Within DFT (PBEsol), alpha-cristobalite SiO2 [P41212] (+2.4% biaxial strain in the (001) plane) (remark: without LO-TO splitting) is found to have a top zone-centre optical mode of 1196 cm^-1. When unstrained SiO2 (P41212) is measured, the highest zone-centre phonon is 1196 cm⁻¹ (powder, infrared spectroscopy).